When Cu1 Ru2 in R32, No. 155 (keeping the Ru2Pt lattice) is calculated with WC, the theoretical band-gap energy is 0.00 eV. We ran hybrid DFT (HSE06) on Ba1 I6 K2 Sn1 in R3, No. 146 (uniaxially strained by -0.8% along [11-20]) and found that its theoretical band-gap energy is 3.61 eV. We ran rMGGAC on Na2 S3 Si1 in Cmc21, No. 36 and found that its theoretical band-gap energy is 3.97 eV. When Sc2Si3 in Imm2 (on the lattice of Y2Si3) is calculated with HISS+SOC, the theoretical band-gap energy is 0.00 eV. When Ba1 Cu4 O4 Sr1 in I-4m2, No. 119 is calculated with HSE06+D3(BJ), the theoretical band-gap energy is 2.88 eV. We ran DSH on Li1 Pt1 Sc1 Si1 in F-43m, No. 216 (+2% equibiaxial strain in (001), other strain components zero) and found that its theoretical band-gap energy is 1.22 eV. We ran DFT (r2SCAN) on tetragonal Pt2Si (biaxially strained by -2.4% in the (100) plane) and found that its theoretical band-gap energy is 0.00 eV. When alpha-Si3N4 (shear strain of +4.5% between the [0001] and [11-20] directions) is calculated with WC, the theoretical band-gap energy is 4.48 eV. As measured, unstrained Si3N4 (P31c) has an optical gap of 5.6 eV (powder, diffuse reflectance edge). When Sb3GaS4Te2 in Cm is calculated with hybrid DFT (HSE06), the theoretical band-gap energy is 0.00 eV. We ran DFT (r2SCAN) on Cl3 H1 Rb4 in Cmmm, No. 65 and found that its theoretical band-gap energy is 4.11 eV. We ran GW (G₀W₀@HSE06) on Au1 Co1 S2 in R-3m, No. 166 and found that its theoretical band-gap energy is 1.73 eV. We ran DFT-LDA on YCd2NbO6 in R3 and found that its theoretical band-gap energy is 2.63 eV. We ran rVV10 on Ge2Te3Se in Cm and found that its theoretical band-gap energy is 0.00 eV. We ran HISS+SOC on Ca1 O6 Se1 Si1 in P312, No. 149 (keeping the CaGeSeO6 lattice) and found that its theoretical band-gap energy is 6.09 eV. We ran hybrid DFT (HSE06) on BaCaScTaO6 in F-43m and found that its theoretical band-gap energy is 4.70 eV. When Mn1 O1 in Cmc21, No. 36 is calculated with optB88-vdW+U+SOC, the theoretical band-gap energy is 1.14 eV. Measurements on Mn1 O1 (Fm-3m) find a band gap of 3.6 eV.